Computed values

compound	symmetry	case	theory	remark	atomic volume [Å^3/atom]	lab value
MgAl2O4	Cmcm	-	MACE-MPA-0 (machine-learned potential)	-	8.8	MgAl2O4 (Fd-3m): volume = 9.42 Å³/atom (diffraction)
AlMo	P3m1	-	GGA-PBEsol	-	15.4	-
beta-Co	-	-	PW91	-	11.0	volume = 11.13 Å³/atom (diffraction)
W2Sn2S5Se3	Cm	-	LDA	-	21.4	-
Hg4SnSeTe4	R3m	-	LDA	-	26.4	-
tetragonal PbTiO3	P4mm	-	r²SCAN	-	13.2	volume = 12.68 Å³/atom (298 K, diffraction)
La2MnTiS6	Fm-3m	-	r²SCAN	doubtful	21.2	-
ordered W0.5Mo0.5N	P-3m1	+1% biaxial strain in the (0001) plane	PET-OMat-S (machine-learned potential)	-	10.3	-
NiAgAl2	R3m	-	MACE-MPA-0 (machine-learned potential)	-	15.0	-
Ca4GdGa2As6	Pbam	-	PBE+U	-	24.5	-
wurtzite ZnS	P63mc	-2.4% biaxial strain in the (0001) plane	GGA-PBE	-	19.5	unstrained ZnS (P63mc): volume = 19.81 Å³/atom (diffraction)
SbAgSn2Al2	P-6m2	-	PBE+D3	-	22.7	-